First-principles data

formula, symmetry, system, functional, remark, result, observed
SrPbF6, No. 225, -, r2SCAN+SOC, doubtful, hole mass (harmonic mean over directions) 5.990 m_e, -
Ca6Al3GaAs8, No. 1, -, PBEsol, -, hole mass (harmonic mean over directions) 0.231 m_e; shear modulus (Hill average) 31.36 GPa; Young's modulus (Hill average) 78.50 GPa; highest zone-centre vibration of the computed cell 362.6 cm⁻¹; energy of mixing from Ca3Al2As4 and Ca3Ga2As4 in the C2/c structure 0.093 meV/atom; Poisson's ratio (Hill average) 0.252, -
In2AlP2Sb, Cm, -, PBEsol, without LO-TO splitting, top optical phonon 412 cm⁻¹, -
L12 NbIr3, -, uniaxially strained by +1% along [110], HSE06, -, calculated band gap 0.0 eV, -
ordered Si0.5Ge0.125Sn0.375, No. 160, -, LDA, doubtful: it includes the strain energy of another functional's geometry, energy of formation 0.2 eV per atom, -
wurtzite CdSe, No. 186, -, HSE06, -, calculated band gap 1.6 eV, band gap = 1.7 eV (300 K)
SrCaCd2, Amm2, -, r2SCAN, -, resistivity at 300 K 30 μΩ cm, -
CaTiNiAs2, No. 119, -, optB86b-vdW, -, energy of formation -0.9 eV per atom, -
orthorhombic SrCuO2, -, -, SG4, -, density of states within about 0.2 eV of the Fermi level 0.173 states/eV per atom, -
Co2NiCdN, No. 123, -, r2SCAN, -, volume 11 Å³ per atom, -
CaGeO3 perovskite, No. 62, "(100)-plane biaxial strain: -2.25%, cell clamped out of plane", PBEsol, without LO-TO splitting, top optical phonon 808 cm⁻¹, -
Mg3Hf3Ir3In2Ga, No. 44, -, HSE06, -, mean distance from Ga to its 8 nearest neighbours 2.740 Å, -
Cs2NaFeCl6 double perovskite, -, +2.25% shear deformation between [001] and [110], PBEsol, without LO-TO splitting, top optical phonon 285 cm⁻¹, "unstrained Cs2NaFeCl6 (Fm-3m): highest zone-centre phonon = 299.7 cm⁻¹ (single crystal, 110 K, polarised Raman scattering)"
Hf2Sn2O, No. 164, -, HSE06, -, lowest optical phonon at the zone centre (negative if imaginary) 38.09 cm⁻¹, -
Mg2HfZrAu4, No. 123, -, PET-MAD-S 1.6 (machine-learned potential), without LO-TO splitting, top optical phonon 241 cm⁻¹, -
Pd3Au, No. 139, -1.5% (100) biaxial strain, PBEsol, -, lowest optical phonon at the zone centre (negative if imaginary) 133.5 cm⁻¹, -
Mn2P, No. 129, -, HSE06, not the ground state; doubtful, energy of formation -0.3 eV per atom, -
AlCu, No. 191, "uniaxial ε_[1-100] = +2.4%, ε_⊥ = 0", r2SCAN, doubtful, energy relative to the unstrained cell 5.003 meV/atom, -
HfTaC2, No. 59, -, PBEsol, -, lowest optical phonon at the zone centre (negative if imaginary) 116.7 cm⁻¹; electron-phonon coupling constant λ 0.548; electrons' mean free path at 300 K 6.481 nm, -
BaAuAs, No. 187, -, r2SCAN, -, density of states within about 0.4 eV of the Fermi level 0.190 states/eV per atom, -
LaZrZn2Sb2, No. 164, -, SevenNet-0 (machine-learned potential), -, energy of formation -0.5 eV per atom, -
RuPdNi2Si8, P4/mmm, -, PET-OMat-S (machine-learned potential), -, shear modulus (Hill average) 30.04 GPa; Young's modulus (Hill average) 84.39 GPa; elastic constant C11 170.5 GPa; elastic constant C12 133.1 GPa; elastic constant C13 136.2 GPa; elastic constant C33 175.6 GPa, -
LaYGa2, P4/mmm, -, r2SCAN, -, "density of states within about 0.2 eV of the Fermi level 0.490 states/eV per atom; mean Fermi velocity 4.634 10⁵ m/s; Drude plasma energy (mean over directions) 3.864 eV; Drude plasma energy (in the basal plane) 4.221 eV; Drude plasma energy (along c) 3.028 eV; resistivity times mean free path, ρλ (mean over directions) 19.89 10⁻¹⁶ Ω m²", -
MgZrTiO5, No. 36, -, LDA, -, volume 12 Å³ per atom, -
TiPtNiZn, No. 119, uniaxially strained by -1.5% along [100], vdW-DF-cx, "doubtful: the average over energy may be far from the value at the Fermi level itself, and can even change the other way", density of states within about 0.2 eV of the Fermi level 0.597 states/eV per atom, -
MgZnHg2O4, P-1, -, PBEsol, -, volume 13 Å³ per atom, -
BGa2As2Sb, No. 156, -, PBEsol, doubtful, mean electronic relative permittivity 13.39; mean lattice thermal conductivity at 300 K 35.00 W/(m K); lattice thermal conductivity across the c axis at 300 K 38.72 W/(m K); lattice thermal conductivity along the c axis at 300 K 27.56 W/(m K); mean lattice thermal conductivity at 300 K with a single isotope of each element 36.08 W/(m K); long-wavelength refractive index (mean over directions) 3.660, -
NaMgBN2, No. 119, -, OFR2, -, calculated band gap 1.8 eV, -
AuAl, No. 221, -, PET-OMAD-S (machine-learned potential), -, volume 16 Å³ per atom, -
TiPdAl, No. 189, -, MS-PBEl, -, density of states within about 0.2 eV of the Fermi level 0.648 states/eV per atom, -
NiPt2Au9, No. 12, -1.5% (001) biaxial strain, PBEsol, -, lowest optical phonon at the zone centre (negative if imaginary) 34.24 cm⁻¹, -
KAlGeO4, No. 82, at the lattice parameters of KAlSiO4, HSE06, -, lowest optical phonon at the zone centre (negative if imaginary) 108.0 cm⁻¹, -